Formula; Symmetry; System; Theory; Remark; Result; measured
FePtNi2 (110); Pmmm; 6.3 Å thick film; DFT-PBEsol; -; surface energy 2.1 J/m²; -
monoclinic Nb6C5; C2/m; -; DFT-PBE; -; shortest distance between two atoms 2.115 Å; -
epsilon-FeSi-type NiSi (110); -; 9.5 Å thick film; r²SCAN+rVV10; doubtful: it includes the strain energy of another functional's geometry; surface energy 1.3 J/m²; -
Ti2N2O (010); Cc; 5.1 Å thick film; DFT (LDA); doubtful: it includes the strain energy of another functional's geometry; surface energy 1.7 J/m²; -
Ga2NAs; P3m1; (11-20) surface, 5.4 Å film; DFT-PBE; -; ionization potential 5.1 eV; -
NaLiVBiO6; R3; -; PET-MAD-S 1.6 (machine-learned potential); -; "elastic constant C44 22.17 GPa; highest zone-centre vibration of the computed cell 759.2 cm⁻¹; energy of mixing from Li2VBiO6 and Na2VBiO6 in the R3 structure -2.253 meV/atom; Poisson's ratio (Hill average) 0.229; longitudinal speed of sound in a polycrystal 4.310 km/s; transverse speed of sound in a polycrystal 2.555 km/s"; -
Al3PAs2 (11-20); P3m1; 9.9 Å thick film; DFT-PBE; doubtful: it includes the strain energy of another functional's geometry; surface energy 0.8 J/m²; -
Sb2AsS2; C2/m; neutral As self-interstitial, 30-atom supercell; DFT-r2SCAN; -; density of states within about 0.4 eV of the Fermi level 0.122 states/eV per atom; -
scheelite-type KTcO4; I41/a; -; SevenNet-l3i5 (machine-learned potential); -; volume 18 Å³ per atom; volume 16.99 Å³/atom (diffraction)
B2 TiRu; Pm-3m; (110) surface, 10.9 Å film; DFT-PBE; -; work function 4.5 eV; -
Bi2TaNbO8; Pm; -; TPSS; -; hole mass (harmonic mean over directions) 1.574 m_e; -
ordered MoS1.5Se0.5; Pm; 2D sheet, 2 layers thick; DFT (LDA); doubtful; ionization potential 5.9 eV; -